DFT results

compound	symmetry	case	theory	remark	result	expt.
B3N2P(100) surface	I-4m2	t_film = 8.3 Å	PBEsol+D3(BJ)	-	E_vac − E_VBM 4.62 eV	-
Ag3GeS4	I-42m	S-site Se, 1 in every 16 substituted	r2SCAN-L	-	electronic DOS in a window of about ±0.4 eV centered on the Fermi energy 0.552 states/eV per atom	-
ZrTi3Mn2	P4/mmm	Mn-site Co, 12.5% Co doping	HSE06	-	electronic DOS in a window of about ±0.4 eV centered on the Fermi energy 0.550 states/eV per atom	-
K3LaBr6	R-3	-	PET-OMat-S (machine-learned potential)	-	cell volume per atom 42.4 Å³/atom	-
Al4InP3Sb2	Imm2	-	r2SCAN	doubtful	average electron effective mass 0.37 m_e	-
CsK2Br3(010) surface	Immm	t_film = 13.7 Å	r2SCAN	-	E_surf 0.10 J/m^2	-
Ba2Ir2SnSi	P4mm	Sn-site Ge, 1 in every 4 substituted	r2SCAN	doubtful: it includes the strain energy of another functional's geometry	substitution energy E_sub -0.74 eV	-
CsKS	Pnma	-	PBEsol	-	computed energy band gap 2.46 eV	-
CoPtCu4	P-3m1	(10-10) surface, 13.5 Å film	r2SCAN	-	work function Φ 4.74 eV	-
Y3Sc3RuBi2	P31m	Bi-site Cd, 1 in every 6 substituted	r2SCAN	-	substitution energy E_sub 1.82 eV	-
Zn4P2SbAs5	Cm	-	HSE06	doubtful: it includes the strain energy of another functional's geometry	excess enthalpy over a mechanical mixture of Cmc21 Zn2PSb3 and Cmc21 Zn2PAs3 -3.382 meV atom⁻¹	-
Zr4C2TeSe	P-6m2	Sn substituting for Zr (site 1 of 2), 1 in 16	PBEsol	-	substitution energy E_sub 5.13 eV	-
AuN2Te	P-1	-	rev-vdW-DF2	-	average electron effective mass 0.76 m_e	-
AuCuAl	Ama2	neutral Al vacancy, 36-atom supercell	EV93	-	electronic DOS in a window of about ±0.4 eV centered on the Fermi energy 0.288 states/eV per atom	-
Zr6FeAl2	P-62m	neutral antisite Al on the Zr sublattice (14-fold site), 27-atom host supercell, chemical potentials taken from the elemental phases	PBEsol	-	defect formation energy -0.31 eV	-
ZrHgS2(11-20) surface	R-3m	t_film = 3.6 Å	HSE06	-	computed energy band gap 1.73 eV	-
SrPtGe3(100) surface	I4mm	t_film = 4.5 Å	r2SCAN	-	E_surf 0.81 J/m^2	-
Al4PAsSb2(11-20) surface	P3m1	t_film = 10.3 Å	r2SCAN	-	computed energy band gap 1.38 eV	-
W2TiSiC4(11-20) surface	P3m1	t_film = 8.0 Å	LDA	-	electron affinity χ 4.54 eV	-
Ti4Ru5Sn(101) surface	P4/mmm	t_film = 9.0 Å	HSE06	-	work function Φ 3.64 eV	-
TiTaRuAl5	P4/mmm	neutral H interstitial, 32-atom cell	r2SCAN	-	electronic DOS in a window of about ±0.4 eV centered on the Fermi energy 0.571 states/eV per atom	-
Y2CuAl7	P4mm	neutral Al vacancy (site 1 of 5), 30-atom cell	HSE06	-	electronic DOS in a window of about ±0.4 eV centered on the Fermi energy 0.256 states/eV per atom	-
SnGe5Si2	P3m1	-	HSE06	-	electronic DOS in a window of about ±0.4 eV centered on the Fermi energy 0.044 states/eV per atom	-
Ba6PdAg5	C2/m	neutral native Pd interstitial, 36-atom host supercell, chemical potentials taken from the elemental phases	PET-MAD-S 1.6 (machine-learned potential)	-	defect formation energy -0.40 eV	-
CaMg6VO8	P4/mmm	neutral Mg vacancy (site 1 of 3), 32-atom supercell	SCAN0	-	net μ_spin per cell 4 μ_B; maximum spin magnetic moment on a single atom 1.867 μ_B	-
calcium magnesium nitride	P-3m1	N-site As, 1 in every 18 substituted	HSE03	-	computed widest band gap in the vicinity of the Fermi level 2.536 eV; computed ε(lowest unoccupied) − ε(highest occupied) 2.536 eV	undoped CaMg2N2 (trigonal P-3m1): band gap = 3.2 eV (powder, 300 K, diffuse reflectance)
SrCr2As2	I4/mmm	neutral As vacancy, 25-atom cell	PBEsol	not the ground state; doubtful	electronic DOS in a window of about ±0.4 eV centered on the Fermi energy 0.814 states/eV per atom; spin polarization near EF 6.93 %; net μ_spin per cell 12.86 μ_B; maximum spin magnetic moment on a single atom 2.653 μ_B	-
ZrNi2Al5	C2/m	-	PBEsol+DMFT	-	long-time d-shell moment in the paramagnet (maximum over sites) 0.040 μ_B; largest instantaneous d-shell magnetic moment 0.923 μ_B	-
CoNi2Cu(100) surface	I4/mmm	t_film = 7.0 Å	r2SCAN	-	E_surf 2.14 J/m^2	-
α-strontium metatantalate	-	Sr-site K, 1 in every 4 substituted	GW (G0W0@r2SCAN)	-	computed widest band gap in the vicinity of the Fermi level 3.350 eV; computed ε(lowest unoccupied) − ε(highest occupied) 1.178 eV	undoped SrTa2O6 (Pnma): band gap = 4.4 eV (powder, diffuse-reflection absorption spectroscopy)
Mo5CuAl2	P-4m2	neutral antisite Al on the Mo sublattice (next to 4 Al, 2 Cu and 8 Mo), 32-atom supercell	HSEsol	-	electronic DOS in a window of about ±0.4 eV centered on the Fermi energy 0.431 states/eV per atom	-
WCo2Al	P4/mmm	W-site Mo, 1 in every 8 substituted	r2SCAN+SOC	-	electronic DOS in a window of about ±0.4 eV centered on the Fermi energy 0.486 states/eV per atom	-